First-principles data

At the CHGNet 0.3.0 (machine-learned potential) level, c-BN ((111) plane strained biaxially by +3%) shows a volume per atom of 6.2 Å^3/atom. Measurements on unstrained BN (F-43m) find a volume of 5.91 Å³/atom (diffraction).
According to DFT-PBE, Mg2Zn3O5 (space group Cm) (-1.5% biaxial strain in the (001) plane) has a volume per atom of 12.1 Å^3/atom.
According to rev-vdW-DF2, AlBN2 (space group Pmm2) (at 1 GPa) has a volume per atom of 11.4 Å^3/atom.
According to DFT (LDA), CoI2 (space group P-3m1) (at p = 1 GPa) has a volume per atom of 23.4 Å^3/atom.
According to DFT (LDA), TiCrN2 (space group P4/mmm) ((110) plane strained biaxially by +1.2%) has a volume per atom of 8.9 Å^3/atom.
According to DFT-PBE, Rb4SnO4 (space group P-1) has a volume per atom of 23.7 Å^3/atom. Experimentally, it has a volume of 22.45 Å³/atom (293 K, diffraction).
At the AM05 level, Al3P2As (space group P3m1) shows a volume per atom of 21.3 Å^3/atom.
At the rev-vdW-DF2 level, Sb2RuCoO6 (space group P4mm) shows a volume per atom of 12.9 Å^3/atom.